First-principles data

crystal; space group; system; experiment; functional; result
BaYAs; I4/mmm; -; -; MACE-MPA-0 (machine-learned potential); cell volume per atom 32.2 Å3/atom
monoclinic Hf3PtS8; P2/m; sheet, 2 layers; -; r²SCAN+D3(BJ); CBM depth below vacuum 5.14 eV
monoclinic CS2SeY4; P2/m; S-site B (B_S) (site 2 of 2), 1 in 8; -; LDA; DOS near E_F (about ±0.4 eV) 0.277 states/eV per atom
tetragonal Ga2GeTe; I-42d; -; -; PBEsol; bulk modulus K 52 GPa
orthorhombic CoHfSi3; Cmmm; (100) face, 5.7 Å film; -; HSE06; DOS near E_F (about ±0.2 eV) 0.488 states/eV per atom
orthorhombic Al2Co5Ir; Amm2; Ir-site Pt (Pt_Ir), 1 in 4; -; PBEsol; "DOS near E_F (about ±0.4 eV) 1.261 states/eV per atom; spin polarization near E_F -60.53 %; largest single-site spin moment (m_max) 1.411 μB"
orthorhombic Al2Ru; Fddd; Al-site Pb (Pb_Al), 1 in 32; undoped Al2Ru (Fddd): band gap 0.3 eV (polycrystal, 95% dense, Arrhenius fit of resistivity above 500 K); r²SCAN; "calculated highest occupied to lowest unoccupied eigenvalue gap 0.000 eV; calculated largest E_g near the Fermi energy 0.201 eV"
monoclinic CoO4V; C2/m; (001) face, 17.8 Å film; -; r²SCAN; calculated VBM–CBM gap 0.68 eV